DFT results

At the PET-OMat-S (machine-learned potential) level, rhombohedral TaMoCSi [R3m, no. 160] (+0.8% (0001) biaxial strain) shows an average volume per atom of 13.7 Å3/atom. At the SevenNet-0 (machine-learned potential) level, monoclinic CdZn3O4 [Pm, no. 6] shows an average volume per atom of 13.5 Å3/atom. Experiment gives NiCu2Sn (Fm-3m) a volume of 13.26 Å³/atom (diffraction). According to PBE, orthorhombic NiCu2Sn [Pmmn, no. 59] has an average volume per atom of 14.0 Å3/atom. According to PBEsol, orthorhombic Fe2RhCo [Cmmm, no. 65] has an average volume per atom of 12.1 Å3/atom. When unstrained Li2Se (Fm-3m) is measured, the volume is 18.05 Å³/atom (diffraction). According to PBE, antifluorite dilithium selenide (+1% (110) biaxial strain) has an average volume per atom of 18.3 Å3/atom. At the r2SCAN level, AgCuNiAl [F-43m] shows an average volume per atom of 13.2 Å3/atom. According to PET-OMat-S (machine-learned potential), Sc3GaN4 [P4/mmm] has an average volume per atom of 11.2 Å3/atom. According to PET-OMat-S (machine-learned potential), rhombohedral Sn2SSe [R-3m, no. 166] has an average volume per atom of 26.4 Å3/atom. Measurements on SrTiO3 (Pm-3m) at ambient pressure find a volume of 11.91 Å³/atom (diffraction). At the PBE+SOC level, tetragonal strontium titanium trioxide (SrTiO3) [P4mm, no. 99] (under 15 GPa pressure) shows an average volume per atom of 11.4 Å3/atom. At the PBE level, tetragonal Sr2TiMnO6 [P4/mmm, no. 123] shows an average volume per atom of 11.8 Å3/atom. Experimentally, unstrained Ca (Fm-3m) has a volume of 43.63 Å³/atom (299 K, diffraction). According to SevenNet-0 (machine-learned potential), alpha-calcium metal (under uniaxial strain of -1% in the [001] direction) has an average volume per atom of 42.1 Å3/atom. In experiments on unstrained Pt3Sn (Pm-3m), the volume is 16.00 Å³/atom (diffraction). According to PET-OMAD-S (machine-learned potential), L12 Pt3Sn [Pm-3m] (-0.75% biaxial strain in the (110) plane) has an average volume per atom of 15.9 Å3/atom. At the PBE level, tetragonal SnWO5 [I4mm, no. 107] (under 8 GPa pressure) shows an average volume per atom of 17.8 Å3/atom. According to PET-OMat-S (machine-learned potential), tetragonal Tl2Cd2Cl3I3 [P-4m2, no. 115] has an average volume per atom of 38.7 Å3/atom. At the PBE level, monoclinic Mn2FeNi [P2/m, no. 10] (+0.8% (001) biaxial strain) (remark: doubtful) shows an average volume per atom of 11.5 Å3/atom. According to r2SCAN, monoclinic SnSi2O6 [C2, no. 5] (under 6 GPa pressure) has an average volume per atom of 12.2 Å3/atom. According to PBEsol, tetragonal V2CN [P4/mmm, no. 123] (under 8 GPa pressure) has an average volume per atom of 8.4 Å3/atom. At the PBE level, orthorhombic CoAl2 [Cmmm, no. 65] (under 10 GPa pressure) shows an average volume per atom of 12.1 Å3/atom. Experiment gives CrO3 (Ama2) a volume of 14.71 Å³/atom (diffraction). At the r²SCAN+D3(BJ) level, orthorhombic chromic anhydride (CrO3) [Ama2, no. 40] shows an average volume per atom of 13.9 Å3/atom. Experimentally, InS (Pnnm) has a volume of 23.29 Å³/atom (diffraction). According to optB86b-vdW, hexagonal indium(II) sulfide (InS) [P6_3/mmc, no. 194] (initial structure: wurtzite) has an average volume per atom of 27.4 Å3/atom. According to r2SCAN, Ti2CdSi [Imma] has an average volume per atom of 16.3 Å3/atom. At the EAM (force field) level, tetragonal Ti3Al5 [P4/mmm, no. 123] shows an average volume per atom of 17.2 Å3/atom. According to PET-OMAD-S (machine-learned potential), orthorhombic AgCu5Sn2 [Pmm2, no. 25] (-1.6% (001) biaxial strain) has an average volume per atom of 14.4 Å3/atom. According to PBEsol, monoclinic TiTa2W2Cr [C2/m, no. 12] (under uniaxial strain of +1.2% in the [100] direction) has an average volume per atom of 16.0 Å3/atom.